Computed values

crystal & space group & theory & remark & magnetization M [Bohr magnetons per atom] & experiment \\
\hline
TaSbO$_{3}$ & P$\bar{1}$ & r²SCAN+D4 & - & 0.0 & - \\
BaUS$_{3}$ & Pnma & PBE & - & 0.4 & - \\
TlI-type SnS & - & r²SCAN+rVV10 & - & 0.0 & - \\
TlVCl3 & P63/mmc & r²SCAN+U & - & 0.0 & - \\
CoRuBe$_{2}$ & Fm$\bar{3}$m & r²SCAN & - & 0.0 & - \\
Mn5Si3C & P63/mcm & LDA & the magnetic order is undecided & 0.1 & - \\
Fe3GaS6 & P1 & r²SCAN+rVV10 & - & 0.0 & - \\
CsNdO$_{2}$ & P6$_{3}$/mmc & PBE & 4f moments left out & 0.0 & - \\
Rb2MnF6 & P63mc & r²SCAN+U & the magnetic order is undecided & 0.3 & - \\
Y2CrO6 & Ccce & r²SCAN & - & 0.0 & - \\
Ti2VSi & Fm-3m & PBE & - & 0.0 & - \\
Cu2O(SeO3) & C2/m & r²SCAN+rVV10 & - & 0.0 & Cu2O(SeO3) (P213): net moment = 0.143 μB/atom (at 2 K, by SQUID magnetometry, on a single crystal) \\
NaAlSe$_{2}$ & I4/mcm & HSEsol & - & 0.0 & - \\
CoSnO3 & R3c & r²SCAN & - & 0.0 & - \\
Rb$_{3}$Sc$_{2}$CrO$_{6}$ & C2/m & r²SCAN & the magnetic order is undecided & 0.2 & - \\
RbSnCl$_{3}$ & R3c & HSEsol & - & 0.0 & - \\